DFT results

According to hybrid DFT (HSE06), neutral antisite silver on the lanthanum sublattice in La$_2$AgBi (P4/mmm) (supercell of 32 atoms) has an electronic density of states near the Fermi level (within about 0.4 eV) of 0.649 states/eV per atom.
At the SevenNet-0+D3(BJ) (machine-learned potential) level, BaZrO$_3$ (I4/mcm) shows a formation energy of -3.35 eV per atom. Experiment gives BaZrO3 (Pm-3m) a formation enthalpy of -1780 kJ/mol, or -3.689 eV/atom (298 K, Barin's thermochemical tables).
According to HISS, the (11$\bar{2}$0) face of SrAg$_2$Te$_2$ (P$\bar{3}$m1) (t$_{film}$ = 13.9 Å) has an E$_{vac}$ − E$_{VBM}$ of 5.05 eV.
According to DSH, CaAl$_2$O$_4$ (P2$_1$/m) has a theoretical widest DOS gap near the Fermi level E$_F$ of 8.720 eV and a theoretical HOMO-LUMO energy gap ΔE$_{HL}$ of 8.720 eV.